DFT results

We ran PET-MAD-S 1.6+D3(BJ) (machine-learned potential) on Bi2OS2 (P4/nmm) and found that its average volume per atom is 21.6 A^3/atom.

We ran GGA-PBEsol on Li2HgSiSSe3 (Cm) and found that its incompressibility is 39 GPa.

We ran GGA-PBEsol on Tl2Te5 (C2/m) (remark: doubtful) and found that its lattice parameter c is 5.412 Å.

We ran optB86b-vdW on Co3Pt (I4/mmm) (remark: doubtful: it includes the strain energy of another functional's geometry) and found that its ΔHf is -0.04 eV per atom.

When SeO3 (Cmcm) (at 4 GPa) is calculated with rev-vdW-DF2, the average volume per atom is 15.5 A^3/atom. As measured, SeO3 (P-421c) at ambient pressure has a volume of 15.32 Å³/atom (diffraction).

We ran HSE on AgZnSbO4 (I-4) and found that its ΔHf is -1.05 eV per atom.

When Cd3Mg3S2Se4 (P3m1) is calculated with PET-OMAD-S (machine-learned potential), the average volume per atom is 25.9 A^3/atom.

We ran LAK on MoTlOF2 (P4/mmm) (remark: doubtful) and found that its magnetic moment is 0.37 μB/atom.